First-principles data

When a two-dimensional crystal of antimony(III) telluride [R3̄m] (1L) is calculated with LDA, the heat of formation is 0.0 eV/atom. We ran r²SCAN on Ge2Si3 [C2/m] and found that its calculated band gap is 0.7 eV. We ran MACE-MPA-0 (machine-learned potential) on face-centered cubic lithium metal and found that its G_H is 3.91 GPa, its Hill-averaged Young's modulus is 10.65 GPa, its C11 is 13.29 GPa, its C12 is 12.69 GPa, its C44 is 11.62 GPa and its VRH Poisson's ratio is 0.362. Experiment gives Li (Im-3m) a shear modulus of 4.24 GPa, a Young's modulus of 11.47 GPa and a Poisson's ratio of 0.35 (298 K, Hill average of elastic constants measured by nanoindentation). We ran PBE on the cobalt monoboride (001) surface [Pnma] (film thickness 7.8 Å) and found that its calculated band gap is 0.0 eV. Measurements on bulk CoB (Pnma) find a band gap of 0 eV (a metal, no gap). When the WNi (110) surface [P4/mmm] (film thickness 5.6 Å) is calculated with r²SCAN, the work function Φ is 4.3 eV. We ran r²SCAN on Al2PAs [P3m1] (remark: doubtful: it includes the strain energy of another functional's geometry) and found that its heat of formation is -0.7 eV/atom. When neutral antisite Al on the P sublattice in Al₂PSb [P4̄m2] (32-atom supercell, referenced to the pure elements) is calculated with PBE, the formation enthalpy is 2.9 eV. When neutral antisite Si on the Ru sublattice in LaRu₂Si₂ [I4/mmm] (25-atom supercell) is calculated with PBEsol, the avg. 1NN radial relaxation around the defect (+ outward, − inward) is 0.105 Å and the maximum displacement of a host atom from its unrelaxed position is 0.122 Å. We ran rev-vdW-DF2 on As substituting for S (site 2 of 3) in TaPtS3Se [P3m1] (1 in 12) (remark: doubtful: it includes the strain energy of another functional's geometry) and found that its substitution energy is 1.1 eV. We ran PBEsol on Li₂NbBiO₆ [R3̄] and found that its average electron effective mass is 0.72 m₀. We ran PBEsol on the Li₉Al₄ (001) surface [C2/m] (film thickness 5.2 Å) and found that its work function Φ is 2.9 eV. When the HfZr₂N₃ (110) surface [I4/mmm] (film thickness 4.6 Å) is calculated with PBE, the mean distance to the closest neighbouring atom is 2.215 Å, the height difference between the highest and lowest nuclei in the film is 2.438 Å and the separation of the closest pair of atoms is 2.135 Å. When BiTiO₃ [R3̄c] is calculated with SevenNet-0 (machine-learned potential) (remark: doubtful: it relaxed to a cell whose proportions differ from the given one's by over 8%), the heat of formation is -2.1 eV/atom. We ran PBE on Ag3Pt [Pm-3m] and found that its bulk modulus B is 115 GPa. When the (100) surface of chalcostibite CuSbS2 [Pnma] (9.0 Å film) is calculated with PBEsol, the surface energy γ is 0.5 J/m². When the Hf₃Zr₂N₅ (010) surface [Immm] (film thickness 6.8 Å) is calculated with LDA, the electronic density of states near the Fermi level (within about 0.2 eV) is 0.385 states/eV per atom. When nickel monoaluminide [C2/m] is calculated with r²SCAN, the separation of the closest pair of atoms is 2.429 Å. We ran MS2 on ZrTaVSi₆ [P2] (remark: doubtful: it includes the strain energy of another functional's geometry) and found that its heat of formation is -0.3 eV/atom. We ran MACE-MPA-0 (machine-learned potential) on cubic perovskite potassium bismuthate and found that its G_H is 51.00 GPa, its Hill-averaged Young's modulus is 125.5 GPa, its C11 is 182.7 GPa, its C12 is 24.82 GPa, its C44 is 37.79 GPa and its VRH Poisson's ratio is 0.230. When the CuPt-ordered InAlP₂ (112̄0) surface [R3m] (film thickness 4.0 Å) is calculated with HSE06@PBE, the calculated band gap is 2.7 eV. In experiments on Al0.5In0.5P (alloy, F-43m), the smallest direct gap is 2.61 eV (film, 6e+17 carriers per cm³, p-type cladding layer in laser structure, photoreflectance). We ran HSE06+D3(BJ) on the Li₄SrN₂ (110) surface [I4₁/amd] (film thickness 5.4 Å) (remark: doubtful: the step to a band edge, which was taken from another method's bands, may not hold here) and found that its calculated band gap is 0.2 eV. We ran PET-OMat-S (machine-learned potential) on Pb₂TeSe [P4/mmm] and found that its cell volume per atom is 33 A^3/atom. We ran PBE on the NaTl-type LiZn (111) surface [Fd3̄m] (film thickness 7.1 Å) and found that its surface energy γ is 0.7 J/m². We ran r²SCAN on a two-dimensional crystal of Sb₄S₃SeTe₂ (remark: doubtful) and found that its CBM depth below vacuum is 4.4 eV.